Q: What does PBE give for the (100) HgTe surface (space group I-4m2, tetragonal) (11.8 Å film)?
A: The density of states within about 0.2 eV of the Fermi level is 0.324 states/eV per atom.

Task: estimate the PBEsol result for GeSi2C2Sn (space group Cm).
Answer: density of states within about 0.4 eV of the Fermi level 0.115 states/eV per atom

Q: What does PBE give for Al substituting for Cd in a sheet of CdI2 (under +2.25% of biaxial strain in its plane, 14.3% Al)?
A: The largest spin moment on one atom is 0.243 μB.

Q: What does PBEsol give for the (100) VTaO4 surface (space group Cmmm, orthorhombic) (6.6 Å film)?
A: The surface energy is 0.90 J/m2.

Q: What does vdW-DF-cx give for the (11-20) ordered TiSe0.5S0.5 surface (space group P-6m2, hexagonal) (8.2 Å film)?
A: The work function is 3.56 eV.

Q: What does EAM (force field) give for AlFe2Co3 (space group P-3m1, trigonal)?
A: The bulk modulus is 163 GPa.

Task: estimate the PBE result for rocksalt NbC.
Answer: bulk modulus 301 GPa
When NbC (Fm-3m) is measured, the bulk modulus is 300 GPa (room-temperature experiment of Brown et al. 1966).

Task: estimate the HSE06 result for GeMg2Se3 (space group P-3m1, trigonal).
Answer: calculated smallest direct gap 1.813 eV